First-principles data

GGA-PBEsol run on KNi2Se2 [I4/mmm, No. 139], at p = 8 GPa finished: lattice constant a = 3.784 Å, lattice constant c = 11.83 Å, density = 6.166 g/cm³, mean distance to the nearest neighbour = 2.472 Å, shortest distance from Ni to its first shell of neighbours = 2.306 Å, longest distance from Ni to its first shell of neighbours = 2.306 Å; vs experiment: KNi2Se2 (I4/mmm) at ambient pressure: a = 3.904, c = 13.443 Å (diffraction)
HSE run on CuMn2InTe4 [I-42m] finished: calculated band gap = 1.87 eV
GGA-PBEsol run on Pd3Ag [I4/mmm, No. 139] finished: resistivity times mean free path, ρλ (along c) = 8.814 10⁻¹⁶ Ω m²
LDA run on HgP2 [P63/mmc] finished: volume = 19.9 Å³ per atom